Calculated properties

We ran PET-OMAD-S (machine-learned potential) on a neutral N vacancy defect (VN) in MoN in #194 (32-atom simulation cell, N-rich chemical potentials) and found that its formation enthalpy is 1.64 eV.

We ran DFT (PBEsol) on the NiW2 (110) surface in #139 (film thickness 9.0 Å) and found that its mean nearest-neighbour distance is 2.577 Å, its geometric slab thickness excluding atomic radii is 6.710 Å and its min. internuclear distance is 2.559 Å.

When orthorhombic SnCd2O4 is calculated with DFT (PBEsol), the calculated electronic band gap is 0.46 eV.

We ran DFT (PBEsol) on an Al dopant on a Si site (AlSi) (site 2 of 2) in α-Si3N4 (on 1 of 12 sublattice sites) (remark: doubtful) and found that its net μ_spin per cell is 0.467 Bohr magnetons and its maximum spin magnetic moment on a single atom is 0.059 Bohr magnetons.

When the (11-20) surface of CoNiSi4 in R-3m (7.6 Å film) is calculated with DFT (PBE), the surface energy per unit area is 1.48 J m⁻².

When the NbTa2Ge4Si2 (001) surface in #21 (film thickness 6.7 Å) is calculated with DFT (PBE), the surface energy per unit area is 1.79 J m⁻².

We ran DFT (PBE) on KNbO3 in R-3 and found that its calculated electronic band gap is 3.96 eV.

We ran DFT (PBE) on Al2NiPt in #31 and found that its cell volume per atom is 14.1 Å^3/atom.

We ran DFT (PBE) on the (10-10) surface of In3AlGa2N6 in P31m (10.1 Å film) and found that its CBM depth below vacuum is 4.56 eV.

We ran PBE+D3(BJ) on an I dopant on a Te site (ITe) in Pt2S2SeTe in #6 (on 1 of 4 sublattice sites) and found that its N(E) within ~0.4 eV of EF is 0.302 states/eV per atom.

When As2Se3 in #14 is calculated with PBE+D3(BJ), the a is 4.067 Å, the unit-cell parameter b is 9.697 Å, the c-axis lattice parameter is 12.83 Å, the D_calc is 5.338 g cm⁻³, the mean nearest-neighbour distance is 2.442 Å and the lattice angle β of the conventional cell is 108.0 deg. Experimentally, it has a = 4.3, b = 9.94, c = 12.906 Å (X-ray diffraction, on the paper's own axes) and a density of 4.85 g/cm³ (monoclinic, single crystal, 293 K).

We ran rVV10 on Ge2SbGaSe5 in #156 and found that its ΔHf is -0.29 eV atom⁻¹.

When the (11-20) surface of GaAl2PAs2 in P3m1 (4.0 Å film) is calculated with SevenNet-l3i5 (machine-learned potential), the surface energy per unit area is 0.58 J m⁻².

We ran PBE+D3(BJ) on a sheet of TiVS4 in P2/m (1 layer) and found that its work function is 5.61 eV.

When a N dopant on a C site (NC) (site 1 of 4) in HfSi5C4Ge2 in #25 (doped with 25% nitrogen) is calculated with DFT-LDA, the N(E) within ~0.4 eV of EF is 0.266 states/eV per atom.

We ran LAK on In2GaAl2P5 in R3m (remark: doubtful: it includes the strain energy of another functional's geometry) and found that its ΔHf is -0.56 eV atom⁻¹.